tetragonal Al4Co3Ru (space group P4/mmm, no. 123) was studied in MS-B86bl, where its computed VBM–CBM gap equals 0.0 eV. Within r2SCAN meta-GGA, Ti5Nb (space group Amm2) is found to have a formation enthalpy of 0.1 eV atom⁻¹. Within r2SCAN meta-GGA, cubic Ba4N2S (space group Fd-3m, no. 227) is found to have a D_calc of 4.620 g cm⁻³, a mean nearest-neighbour distance of 2.835 Å, an a of 12.05 Å and an average N-site bond length (6 nearest neighbors) of 2.807 Å. B2 IrAl (space group Pm-3m) (at 8 GPa) was studied in r2SCAN meta-GGA, where its a equals 2.965 Å, its D_calc equals 13.97 g cm⁻³, its mean nearest-neighbour distance equals 2.567 Å, its minimum first-shell distance around Ir equals 2.567 Å, its maximum first-shell Ir–neighbour separation r_max equals 2.567 Å and its volume change equals -2.912 %. In the lab, IrAl (Pm-3m) at ambient pressure shows a = 2.987 Å. In the lab, IrAl (Pm-3m) at ambient pressure shows a density of 13.709 g/cm³ (X-ray). Within r2SCAN meta-GGA, tetragonal TiLu3O (space group P4/mmm, no. 123) (cell parameters taken from Gd3TiO) is found to have a density of states within about 0.4 eV of the Fermi energy of 0.779 states/eV per atom, a spin polarization near the Fermi level of -24.20 % and a max. atomic spin moment ms of 1.354 μ_B. Within DD-r2SCANH, C24H16S2 (space group P21/c) (at 1 GPa) is found to have a computed VBM–CBM gap of 3.1 eV. Within SCAN, Hf4BP3 (space group Pm-3m) (at 1.5 GPa) is found to have a computed VBM–CBM gap of 0.0 eV. tetragonal Pd12VTa2 (space group I4/m, no. 87) was studied in DFT (PBEsol), where its formation enthalpy equals -0.4 eV atom⁻¹.